Simulation summary

compound & space group & system & theory & remark & result & experiment \\
\hline
SrCa2Si & P4/mmm & - & OFR2 & - & volume 33.6 Å³ per atom & - \\
Na3LuBr6 & R3 & - & HSE & - & volume 31.1 Å³ per atom & - \\
Ti3Ta2NbFe3Ru3 & Cmm2 & - & r2SCAN+rVV10 & - & density of states within about 0.4 eV of the Fermi level 0.576 states/eV per atom; spin polarisation near the Fermi level 44.06 %; largest spin moment on one atom 1.692 μB & - \\
monoclinic disilver carbonate & - & at a pressure of 4 GPa & PET-OMAD-S (machine-learned potential) & - & volume 11.5 Å³ per atom & Ag2CO3 (P21/m) at ambient pressure: volume 12.57 Å³/atom (diffraction) \\
ScGe2GaSeS4 & Cm & - & optB86b-vdW & doubtful: it includes the strain energy of another functional's geometry & formation energy -0.80 eV per atom & - \\
α-KrF2 & I4/mmm & at 8 GPa & rVV10 & without LO-TO splitting & highest zone-center phonon frequency 481 cm⁻¹ & - \\
Zr-In-Al compound Zr6InAl & Pm-3 & - & rSCAN & - & density of states within about 0.2 eV of the Fermi level 1.101 states/eV per atom & - \\
HfZrTiTe3S3 & P1 & - & optB88-vdW & - & volume 26.6 Å³ per atom & - \\
lead metatantalate & P4/mmm & - & SOGGA & - & shear modulus (Hill average) 93.29 GPa; Young's modulus (Hill average) 244.9 GPa; elastic constant C11 443.3 GPa; elastic constant C12 77.70 GPa; elastic constant C13 126.6 GPa & - \\
Ba3Fe2PbSe9 & P-3m1 & - & HSE & - & net magnetic moment 0.44 μB per atom & - \\
TiSTe & P-3m1 & (0001)-plane biaxial strain: -4.5% & r²SCAN & - & theoretical band gap 0.00 eV & - \\
Ge4S2SeTe & Cm & at a pressure of 1.5 GPa & LDA & - & volume 20.8 Å³ per atom & - \\
CaAgSeCl & R-3m & (0001)-plane biaxial strain: -1.5% & r2SCAN+D3(BJ) & without LO-TO splitting & highest zone-center phonon frequency 269 cm⁻¹ & - \\
magnesium gallium hafnium oxide MgGa2HfO6 & R3 & uniaxial ε_[11-20] = +2.4%, ε_⊥ = 0 & GGA-PBEsol & without LO-TO splitting & highest zone-center phonon frequency 652 cm⁻¹ & - \\
Sn2GeSi9 & P3m1 & uniaxially strained by +1.2% along [0001] & GFN1-xTB (tight binding) & - & energy relative to the unstrained cell 1.506 meV/atom; uniaxial stress, positive in tension 1.540 GPa & - \\
cesium lithium fluoride CsLi2F3 & I4/mmm & - & r²SCAN & without LO-TO splitting & highest zone-center phonon frequency 436 cm⁻¹ & - \\
InAl5As3P3 & P3m1 & - & GGA-PBEsol & - & bulk modulus 76 GPa & - \\
Ba2CuO2Cl & R-3m & - & HSEsol & - & theoretical smallest direct gap 3.866 eV & - \\
Zr2N2Te & P6_3/mmc & (0001)-plane biaxial strain: +1% & GGA-PBEsol & - & theoretical band gap 0.00 eV & - \\
Pt-Zn-Al compound PtZn2Al & P6_3/mmc & - & PET-OMat-S (machine-learned potential) & - & formation energy -0.53 eV per atom & - \\
KSnAlF6 & P1 & - & GGA-PBEsol & without LO-TO splitting & highest zone-center phonon frequency 603 cm⁻¹ & - \\
Pt-Au-Cu compound Pt3Au2Cu & P-3m1 & uniaxially strained by -1.5% along [1-100] & MN15-L & - & theoretical band gap 0.00 eV & - \\
rubidium potassium phosphide RbK5P2 & P3m1 & (0001)-plane biaxial strain: +0.75% & HSE & - & volume 36.6 Å³ per atom & - \\
W-Cu compound WCu2 & I4/mmm & - & PET-OMat-S (machine-learned potential) & - & formation energy 0.26 eV per atom & - \\